HfZr2WI12 [R-3m] was studied in DFT-LDA, where its energy of formation equals -0.75 eV per atom.

Within WC, B2 AlRu is found to have a density of states within about 0.2 eV of the Fermi level of 0.773 states/eV per atom and a mean Fermi velocity of 5.689 10⁵ m/s.

SnZrBa2O6 [P4/mmm, #123] (-1% [110] uniaxial strain) was studied in GGA-PBEsol, where its volume equals 14.2 Å³ per atom.

A sheet of GaS (on the lattice of GaSe) was studied in rSCAN, where its lowest optical phonon at the zone centre (negative if imaginary) equals 72.35 cm⁻¹.

NbC [P6_3/mmc, #194] was studied in GGA-PBEsol, where its volume equals 11.0 Å³ per atom. Experimentally, NbC (Fm-3m) has a volume of 11.16 Å³/atom (diffraction).

Within RPBE, PdCo [R-3m, #166] (-1.5% [0001] uniaxial strain) is found to have a net moment of 1.07 μB per atom. As measured, unstrained PdCo (Fm-3m) has a saturation moment per atom of 1.16 μB (extrapolated to 0 K and infinite field, magnetic induction).

KCuH3 [Pm-3m] was studied in GGA-PBE, where its volume equals 10.4 Å³ per atom.

TiZrPbSrO6 [Pmm2, #25] (-1.5% [001] uniaxial strain) was studied in GGA-PBE, where its lattice constant a equals 5.701 Å, its lattice constant b equals 5.725 Å, its lattice constant c equals 4.224 Å, its density equals 6.384 g/cm³, its mean distance to the nearest neighbour equals 2.073 Å and its shortest distance from Zr to its first shell of neighbours equals 2.013 Å.